DFT results

Task: estimate the r²SCAN+rVV10 result for niobium vanadium oxide (NbV3O10) (space group P-4m2).
Answer: enthalpy of formation -2.5 eV atom⁻¹

Q: What does r²SCAN+rVV10 give for the Ta-W compound Ta3W2 (space group I4/mmm)?
A: The bulk elastic modulus is 246 GPa.
As measured, Ta0.6W0.4 (alloy, Im-3m) has a bulk modulus of 237.9 GPa (298 K, ultrasonic pulse superposition).